Q: What does GFN1-xTB (tight binding) give for AlB3N4 in P-6m2 (at 2 GPa)?
A: The atomic volume is 10.8 Å³/atom.

Measurements on HgS (F-43m) find a volume of 25.05 Å³/atom (diffraction).
Task: estimate the PET-OMat-S (machine-learned potential) result for mercuric sulfide (HgS) in P63mc, no. 186 (relaxed from P63mc polymorph 2).
Answer: atomic volume 27.0 Å³/atom

Q: What does r²SCAN give for nickel monosulfide (NiS) in P63/mmc, no. 194 (lattice fixed to that of NiSe) (remark: doubtful)?
A: The electronic density of states near the Fermi level (within about 0.2 eV) is 0.797 states/eV per atom.

As measured, GaAs (F-43m) has a Young's modulus of 118 GPa and a Poisson's ratio of 0.24. As measured, GaAs (phase not stated) has a shear modulus of 46.6 GPa (isotropic average).
Task: estimate the RPBE result for SC16 gallium(III) arsenide in Pa-3, no. 205.
Answer: VRH shear modulus G 38.28 GPa, modulus of elasticity (Hill average) 92.36 GPa, stiffness matrix element C11 101.6 GPa, stiffness matrix element C12 27.83 GPa, stiffness matrix element C44 39.22 GPa and Poisson's ratio (Hill) 0.206

Q: What does PBE give for In3As2Sb in P3m1, no. 156 ([1-100], [0001] shear strain component = +1.2%)?
A: The calculated E_gap is 0.00 eV.

Task: estimate the PBEsol result for α-cesium lead triiodide (pressurized to 2 GPa) (remark: without LO-TO splitting).
Answer: top zone-centre optical mode 113 cm-1

As measured, SiO2 (phase not stated) has a band gap of 9.0 eV (indirect).
Q: What does HSE06 give for silicon dioxide (SiO2) in C2/c, no. 15?
A: The calculated E_gap is 7.33 eV.

Task: estimate the WC result for a nanosheet of GeBi2Te4 (remark: without LO-TO splitting).
Answer: top zone-centre optical mode 159 cm-1

Task: estimate the LDA result for In2GaP3 in P3m1, no. 156 (ε_[0001] = -0.75%, uniaxial).
Answer: harmonic average of the effective mass of holes over crystal directions 0.146 m0

Task: estimate the HSE06@PBE result for YLuTa2O8 in P2, no. 3.
Answer: calculated E_gap 6.00 eV

Q: What does WC give for CoCu in P4/mmm, no. 123 (remark: doubtful: it includes the strain energy of another functional's geometry)?
A: The ΔE relative to the R-3m configuration is 38.47 meV/atom.

Q: What does PBEsol give for NaMn7O7F in P3m1, no. 156 (ε_[0001] = -0.8%, uniaxial) (remark: not the ground state)?
A: The net spin moment is 2.19 Bohr magnetons per atom.